Simulation summary

According to r²SCAN, rock salt titanium(IV) carbide (space group Fm-3m) (+1.6% biaxial strain parallel to (110)) has a calculated band gap of 0.00 eV.
At the PET-OMAD-S (machine-learned potential) level, 2H-copper indium oxide (space group P63/mmc) (remark: without LO-TO splitting) shows a highest zone-center phonon frequency of 705 cm-1. As measured, CuInO2 (3-layer polytype, R-3m) has a highest zone-centre phonon of 678 cm⁻¹ (powder, Raman).
At the PBE0 level, InAl3Sb2As2 (space group P-4m2) shows a calculated smallest direct gap of 2.260 eV.
According to r²SCAN, zeta′-Au5Sn has a resistivity times mean free path, ρλ (along c) of 15.71 10⁻¹⁶ Ω m².
According to HSE06@PBE, MgZnF4 (space group I41md) has a calculated band gap of 7.26 eV.
At the PET-OMAD-S (machine-learned potential) level, CdZnO2 (space group P-4m2) shows a volume of 13.8 Å³/atom.
At the GGA-PBEsol level, γ-MoC (space group P-6m2) shows an elastic Debye temperature of 821.5 K. In the lab, MoC (phase not stated) shows a Debye temperature of 620 K.
According to GGA-PBEsol, lithium zinc thiophosphate (space group I-4) (at 1.5 GPa) has a lattice constant a of 5.628 Å, a lattice constant c of 8.805 Å, a density of 2.757 g/cm³, a mean distance to the nearest neighbour of 2.130 Å, a shortest distance from S to its first shell of neighbours of 2.048 Å and a longest distance from S to its first shell of neighbours of 2.370 Å. As measured, LiZnPS4 (I-4) at ambient pressure has a = 5.738, c = 8.914 Å (diffraction).
At the GGA-PBEsol level, L12 Ni3Ge (space group Pm-3m) (remark: doubtful: the average over energy may be far from the value at the Fermi level itself, and can even change the other way) shows a density of states within about 0.2 eV of the Fermi level of 0.591 states/eV per atom.
According to GFN1-xTB (tight binding), carborundum (space group P-6m2) has a volume of 9.8 Å³/atom. Experimentally, SiC (R3m) has a volume of 10.33 Å³/atom (diffraction).
At the PET-MAD-S 1.6 (machine-learned potential) level, B2AsSb (space group P-4m2) shows a formation energy of 0.15 eV/atom.
At the PET-OMAD-S (machine-learned potential) level, full-Heusler LiIrGa2 (remark: without LO-TO splitting) shows a highest zone-center phonon frequency of 369 cm-1.